DFT results

Task: estimate the HSE06 result for rock salt SrO (No. 225) (+3% (110) biaxial strain).
Answer: calculated band gap 4.66 eV
Experimentally, unstrained SrO (Fm-3m) has a band gap of 5.8 eV.

Q: What does r2SCAN give for SrCd6ZnAg3 (No. 38) (under 4 GPa)?
A: The calculated band gap is 0.00 eV.

Task: estimate the r2SCAN result for FePdCu2 (I-4m2).
Answer: calculated band gap 0.00 eV

Task: estimate the r2SCAN result for Lu2Ge2O5 (P-3m1).
Answer: calculated band gap 0.77 eV

Q: What does optB88-vdW give for ordered Mo1.5W1.5Si (No. 155) (+2% (0001) biaxial strain)?
A: The calculated band gap is 0.00 eV.

Task: estimate the QSGW result for urea phase I (CH4N2O) (under 6 GPa).
Answer: calculated band gap 8.91 eV
As measured, CH4N2O (P-421m) at ambient pressure has an optical gap of 6.18 eV (optical data).

Q: What does LDA give for Al4GeSb2Se (No. 121) (with the lattice vectors of Ga4GeSb2Se)?
A: The calculated band gap is 0.69 eV.

Task: estimate the PBEsol result for SrCuSb (No. 129).
Answer: calculated band gap 0.00 eV